Task: estimate the Boltzmann equation in r²SCAN+rVV10 result for CdGa2SnP4 in #7.
Answer: wave-like tunneling fraction of the lattice thermal conductivity at room temperature from the Boltzmann transport equation with r2SCAN 0.31 %, max-to-min anisotropy ratio of the phonon thermal conductivity at room temperature from r²SCAN BTE calculations 1.16, lattice thermal conductivity along the least conductive direction at room temperature (BTE, r2SCAN) 21.97 W/(m K), mean relative spectral width of the phonon modes at room temperature from Boltzmann transport theory at the r²SCAN level 0.38 % and average lattice thermal conductivity at room temperature (r2SCAN+rVV10) 23.4 W/(m K)

Q: What does r²SCAN+rVV10 give for YGaTe2 in #166?
A: The enthalpy of formation is -1.06 eV atom⁻¹.

Q: What does r2SCAN give for antiperovskite Nd3InN?
A: The shear elastic modulus is 57 GPa and the Young's modulus is 138 GPa.

Q: What does HSE06 give for ScZrV2O6 in #146?
A: The calculated band gap is 1.07 eV.

Q: What does HSE06 give for Au3PS4 in #121?
A: The calculated band gap is 0.72 eV.

Task: estimate the r²SCAN+rVV10 result for BaPb4Se5 in I4/m.
Answer: volume 30.4 Å3/atom

Q: What does HSE06 give for CsAl3Te5 in #14?
A: The calculated band gap is 2.72 eV.

Q: What does r²SCAN+rVV10 give for MnNbTe in F-43m?
A: The net spin moment is 0.00 μB per atom.

Q: What does r²SCAN+rVV10 give for Nb3TeIBr3Cl3 in #156?
A: The barrier height for layer gliding is 3.48 meV/Å² and the energy barrier for interlayer sliding at the more resistant gap if two exist is 3.48 meV/Å².

Task: estimate the r²SCAN+rVV10 result for RbLaIn4I8 in #82.
Answer: mean refractive index change per unit pressure 95.34 10⁻³ per GPa, maximum stress-optic coefficient 63.32 per TPa, maximum acousto-optic figure of merit M2 for longitudinal waves 415.08 10⁻¹⁵ s³/kg and max. Brillouin FOM (n⁷p²/ρv) 3238 10⁻⁹ m² s/kg

Q: What does r2SCAN give for r-BN in R3m?
A: The volume is 9.3 Å3/atom.
Measurements on BN (F-43m) find a volume of 5.91 Å³/atom (diffraction).

Task: estimate the r2SCAN result for CsBa3Ca12Nb16O48 in #202.
Answer: bulk elastic modulus 185 GPa